Computed values

[r2SCAN+rVV10] MgAs4 in P41212: enthalpy of formation = -0.30 eV/atom [measured: formation enthalpy = -126 kJ/mol (298 K)]
[DFT-HSE06] HAs3O6 in P21/c: enthalpy of formation = -1.18 eV/atom
[DFT-r2SCAN] sodium zirconate in C2/m: enthalpy of formation = -2.81 eV/atom [measured: Na2ZrO3 (C2/c): formation enthalpy = -1686 kJ/mol (powder, 298.15 K, hydrofluoric-acid solution calorimetry)]
[DFT-r2SCAN] Ca2ScGaO5 in Ima2: enthalpy of formation = -3.09 eV/atom
[r2SCAN+rVV10] RbPN2 in I-42d: enthalpy of formation = -0.72 eV/atom
[DFT-HSE06] Ag5SiO4 in Pnnm: enthalpy of formation = -0.89 eV/atom
[r2SCAN+rVV10] scheelite-type barium molybdate in I41/a: enthalpy of formation = -2.79 eV/atom [measured: formation enthalpy = -2.6698 eV/atom (precipitated)]
[DFT-r2SCAN] Ga6Ge5 in R-3c: enthalpy of formation = 0.07 eV/atom
[r2SCAN+rVV10] RbGd2CuSe4 in Cmcm: enthalpy of formation = -1.74 eV/atom
[DFT (LDA)] Zr2Ge in I4/mcm: enthalpy of formation = -0.81 eV/atom
[r2SCAN+U] BaCr(PO4)2 in C2/m: enthalpy of formation = -2.68 eV/atom
[DFT-r2SCAN] Sr2CaAg in Pnma: enthalpy of formation = -0.15 eV/atom
[DFT-r2SCAN] CuInO3 in R3m: enthalpy of formation = -1.15 eV/atom
[DFT-r2SCAN] TmPt8 in I4/mmm: enthalpy of formation = -0.51 eV/atom
[DFT-r2SCAN] MoBe4Cd3Sn8P16 in I-4: enthalpy of formation = -0.17 eV/atom
[r2SCAN+rVV10] NiSn15Te16 in R3m: enthalpy of formation = -0.24 eV/atom